First-principles data

Sn2GeC (P-4m2), +1% biaxial strain in the (001) plane by r²SCAN -> lattice constant a 3.973 angstrom, cell parameter along the c axis 5.614 angstrom, ρ 6.036 g/cm³, ⟨dNN⟩ 2.374 angstrom, minimum first-shell distance around C 2.308 angstrom, first-shell C bond distance (max.) 2.308 angstrom
theta-aluminum oxide, -2% biaxial strain in the (001) plane by PBE -> lattice constant a 11.69 angstrom, b-axis lattice constant 2.882 angstrom, cell parameter along the c axis 5.732 angstrom, ρ 3.613 g/cm³, ⟨dNN⟩ 1.790 angstrom, minimum first-shell distance around O 1.756 angstrom; vs experiment: Al2O3 (C2/m): a = 11.795, b = 2.91, c = 5.621 Å (powder, diffraction structure refinement, on the paper's own axes); unstrained Al2O3 (θ, C2/m): density = 3.6 g/cm³ (approximate value)
Cd₂ZnSTe₂ (#44), -2% biaxial strain in the (001) plane by LDA -> lattice constant a 4.149 angstrom, b-axis lattice constant 4.208 angstrom, cell parameter along the c axis 18.55 angstrom, ρ 5.921 g/cm³, ⟨dNN⟩ 2.546 angstrom, minimum first-shell distance around Cd 2.516 angstrom
Sn₂SiGeO₈ (#71), +2% biaxial strain in the (001) plane by PBE -> lattice constant a 6.189 angstrom, b-axis lattice constant 6.562 angstrom, cell parameter along the c axis 6.537 angstrom, ρ 5.831 g/cm³, ⟨dNN⟩ 1.910 angstrom, minimum first-shell distance around Ge 1.894 angstrom
PtCu₃Al₈ (#21) by PBEsol -> lattice constant a 4.907 angstrom, b-axis lattice constant 8.483 angstrom, cell parameter along the c axis 8.593 angstrom, ρ 5.585 g/cm³, ⟨dNN⟩ 2.532 angstrom, minimum first-shell distance around Cu 2.454 angstrom
diruthenium phosphide (#62) by PBEsol -> lattice constant a 5.826 angstrom, b-axis lattice constant 3.836 angstrom, cell parameter along the c axis 6.928 angstrom, ρ 9.999 g/cm³, ⟨dNN⟩ 2.271 angstrom, minimum first-shell distance around Ru 2.258 angstrom; vs experiment: a = 5.902, b = 3.859, c = 6.896 Å (diffraction, on the paper's own axes), density = 9.855 g/cm³ (x-ray)
TaMnFe (#38), -3% uniaxial strain along [100] by PBEsol -> lattice constant a 7.594 angstrom, b-axis lattice constant 4.754 angstrom, cell parameter along the c axis 8.192 angstrom, ρ 13.10 g/cm³, ⟨dNN⟩ 2.442 angstrom, minimum first-shell distance around Mn 2.278 angstrom
Fe₂Co₅Ni (#123) by PBEsol -> lattice constant a 2.444 angstrom, cell parameter along the c axis 14.14 angstrom, ρ 9.142 g/cm³, ⟨dNN⟩ 2.443 angstrom, minimum first-shell distance around Ni 2.444 angstrom, first-shell Ni bond distance (max.) 2.453 angstrom
MoReS₃Te (#156), at 2 GPa by PBE+D3(BJ) -> lattice constant a 3.255 angstrom, cell parameter along the c axis 11.98 angstrom, ρ 7.644 g/cm³, ⟨dNN⟩ 2.444 angstrom, minimum first-shell distance around Mo 2.398 angstrom, first-shell Mo bond distance (max.) 2.702 angstrom
MoReS2Se2 (P-6m2) by PBE+D3(BJ) -> lattice constant a 3.153 angstrom, cell parameter along the c axis 12.55 angstrom, ρ 7.752 g/cm³, ⟨dNN⟩ 2.469 angstrom, minimum first-shell distance around Se 2.536 angstrom, first-shell Se bond distance (max.) 2.536 angstrom
PbB₂CGe (#46), at 9 GPa by PBEsol -> lattice constant a 7.995 angstrom, b-axis lattice constant 6.393 angstrom, cell parameter along the c axis 5.494 angstrom, ρ 7.414 g/cm³, ⟨dNN⟩ 1.846 angstrom
ordered Sc₀.₅Al₀.₅N (#156), at 15 GPa by PBEsol -> lattice constant a 3.435 angstrom, cell parameter along the c axis 4.232 angstrom, ρ 3.838 g/cm³, ⟨dNN⟩ 1.983 angstrom, minimum first-shell distance around Sc 1.983 angstrom, first-shell Sc bond distance (max.) 2.115 angstrom
ordered PbGe₀.₅Sn₀.₅ (#156) by r²SCAN -> lattice constant a 4.569 angstrom, cell parameter along the c axis 15.52 angstrom, ρ 7.169 g/cm³, ⟨dNN⟩ 2.807 angstrom, minimum first-shell distance around Pb 2.762 angstrom, first-shell Pb bond distance (max.) 2.989 angstrom
Ba₂TiSnO₆ (#123), -3% biaxial strain in the (110) plane by PBE -> lattice constant a 4.097 angstrom, cell parameter along the c axis 7.951 angstrom, ρ 6.694 g/cm³, ⟨dNN⟩ 2.162 angstrom, minimum first-shell distance around Ti 1.916 angstrom, first-shell Ti bond distance (max.) 2.048 angstrom
cubic perovskite PZO by PBEsol -> lattice constant a 4.143 angstrom, ρ 8.089 g/cm³, ⟨dNN⟩ 2.243 angstrom, minimum first-shell distance around Zr 2.071 angstrom, first-shell Zr bond distance (max.) 2.071 angstrom; vs experiment: a = 4.16 Å (cubic perovskite, paraelectric, 523 K), density = 7.9826 g/cm³ (cubic perovskite, 520 K, X-ray density from lattice constant)
YSc₂InN₄ (#119), -1% biaxial strain in the (001) plane by PBE -> lattice constant a 4.632 angstrom, cell parameter along the c axis 9.405 angstrom, ρ 5.754 g/cm³, ⟨dNN⟩ 2.267 angstrom, minimum first-shell distance around Y 2.319 angstrom, first-shell Y bond distance (max.) 2.431 angstrom
ZrPtSe4 (P2/c), +1% biaxial strain in the (100) plane by PBE+D3(BJ) -> lattice constant a 5.868 angstrom, b-axis lattice constant 7.209 angstrom, cell parameter along the c axis 6.460 angstrom, ρ 7.323 g/cm³, ⟨dNN⟩ 2.569 angstrom, minimum first-shell distance around Pt 2.527 angstrom
AlB₂N₃ (#8), at 6 GPa by rev-vdW-DF2 -> lattice constant a 4.621 angstrom, b-axis lattice constant 7.907 angstrom, cell parameter along the c axis 3.119 angstrom, ρ 2.898 g/cm³, ⟨dNN⟩ 1.513 angstrom, minimum first-shell distance around Al 1.824 angstrom
BiSb₃Te₆ (#8), -2.4% biaxial strain in the (100) plane by PBE+D3(BJ) -> lattice constant a 20.63 angstrom, b-axis lattice constant 4.197 angstrom, cell parameter along the c axis 7.278 angstrom, ρ 7.109 g/cm³, ⟨dNN⟩ 3.014 angstrom, minimum first-shell distance around Bi 3.050 angstrom
zircon-type lutetium orthovanadate (#141) by PBEsol -> lattice constant a 6.966 angstrom, cell parameter along the c axis 6.157 angstrom, ρ 6.446 g/cm³, ⟨dNN⟩ 1.793 angstrom; vs experiment: a = 7.025, c = 6.235 Å (powder), density = 6.23 g/cm³ (zircon type)
MnNiF₄ (#65) by PBEsol -> lattice constant a 6.697 angstrom, b-axis lattice constant 6.748 angstrom, cell parameter along the c axis 3.157 angstrom, ρ 4.414 g/cm³, ⟨dNN⟩ 2.022 angstrom, minimum first-shell distance around Ni 2.000 angstrom
Al3BSb2As2 (Pmm2) by PBEsol -> lattice constant a 3.990 angstrom, b-axis lattice constant 4.011 angstrom, cell parameter along the c axis 11.65 angstrom, ρ 4.322 g/cm³, ⟨dNN⟩ 2.418 angstrom
MgZnO2 (Cm) by PBE -> lattice constant a 21.65 angstrom, b-axis lattice constant 3.302 angstrom, cell parameter along the c axis 5.695 angstrom, ρ 4.114 g/cm³, ⟨dNN⟩ 1.991 angstrom, β angle of the conventional unit cell 105.1 degrees
In₃P₂As (#119) by PBE -> lattice constant a 4.257 angstrom, cell parameter along the c axis 18.06 angstrom, ρ 4.884 g/cm³, ⟨dNN⟩ 2.597 angstrom
Ca₂TiMnO₆ (#123) by LDA (remark: not the ground state) -> lattice constant a 3.755 angstrom, cell parameter along the c axis 7.453 angstrom, ρ 4.407 g/cm³, ⟨dNN⟩ 2.003 angstrom
TaWSe₄ (#12), +3% uniaxial strain along [001] by PBE+D3(BJ) -> lattice constant a 25.85 angstrom, b-axis lattice constant 3.332 angstrom, cell parameter along the c axis 5.984 angstrom, ρ 9.014 g/cm³, ⟨dNN⟩ 2.559 angstrom, minimum first-shell distance around Ta 2.574 angstrom; vs experiment: unstrained W0.50Ta0.50Se2 (alloy, CdCl2 type, R-3m): density = 8.999 g/cm³ (powder, X-ray density)
alpha′-Ag₃In (#221), at 10 GPa by PBEsol -> lattice constant a 4.033 angstrom, ρ 11.10 g/cm³, ⟨dNN⟩ 2.852 angstrom, minimum first-shell distance around Ag 2.852 angstrom, first-shell Ag bond distance (max.) 2.852 angstrom, relative volume change -7.549 %; vs experiment: Ag3In (Pm-3m) at ambient pressure: a = 4.144 Å (diffraction)
PbHgSSe (R3m), at 2 GPa by PBEsol -> lattice constant a 4.079 angstrom, cell parameter along the c axis 19.54 angstrom, ρ 9.179 g/cm³, ⟨dNN⟩ 2.810 angstrom, minimum first-shell distance around Se 2.831 angstrom, first-shell Se bond distance (max.) 2.979 angstrom
PtNi₆ (#12), no spin by LDA -> lattice constant a 10.50 angstrom, b-axis lattice constant 2.547 angstrom, cell parameter along the c axis 6.035 angstrom, ρ 12.02 g/cm³, ⟨dNN⟩ 2.415 angstrom
AuInSe2, sheet by PBE -> lattice constant a 4.358 angstrom, ⟨dNN⟩ 2.601 angstrom, thickness d from the bottommost to the topmost atom 3.730 angstrom
Cd₂SnZnO₄ (#38), at 4 GPa by PBE+D3(BJ) (remark: doubtful) -> lattice constant a 4.337 angstrom, b-axis lattice constant 6.960 angstrom, cell parameter along the c axis 7.049 angstrom, first-shell O bond distance (max.) 2.316 angstrom, relative volume change -4.123 %
HfTaVC2 (R3m) by PBEsol -> lattice constant a 3.108 angstrom, cell parameter along the c axis 21.95 angstrom, ρ 11.78 g/cm³, ⟨dNN⟩ 2.146 angstrom